Simulation summary

We ran r2SCAN on a Fe3Ni(211) slab [Pm-3n] and found that its work function is 4.19 eV.
When LuTe2 [C2/m] is calculated with r2SCAN, the volume is 33.7 Å^3/atom.
We ran r2SCAN on a PbSc2O2(101) slab [I4/mmm] and found that its specific surface energy is 0.90 J/m².
We ran Boltzmann equation in r2SCAN+rVV10 on emplectite (BiCuS2) and found that its r2SCAN BTE coherent share of κ_lat at 300 K is 3.45 %, its κL anisotropy (max/min) at 300 K from the r²SCAN phonon BTE is 2.37, its minimum principal component of κph(300 K) from the BTE at the r²SCAN level is 1.82 W m⁻¹ K⁻¹, its r2SCAN BTE mode-averaged phonon linewidth normalized by frequency at 300 K is 3.73 % and its lattice thermal conductivity (κxx + κyy + κzz)/3 at 300 K (r2SCAN, BTE) is 3.01 W m⁻¹ K⁻¹. When BiCuS2 (Pnma) is measured, the thermal conductivity is 0.5 W/(m K) (300 K).
When CdTe2 [Pnnm] is calculated with HSE06, the theoretical lowest direct bandgap is 0.74 eV.
When V6SiAs [F4132] is calculated with r2SCAN+rVV10, the volume is 12.8 Å^3/atom.
When Hf3NbNi2 [Fd-3m] is calculated with r2SCAN, the density ρ is 11.92 g/cc, the cohesive energy (E_coh) is 6.03 eV per atom and the N(EF) is 0.895 per eV per atom.
When Hg3TaW2S6 [Pmc21] is calculated with r2SCAN+rVV10, with independent particles, the imaginary part of the film's refractive index at 193 nm is 2.06, the Re(ñ) of the film at 193 nm is 2.12 and the thickness needed to block 193 nm light to OD 3 is 51 nm.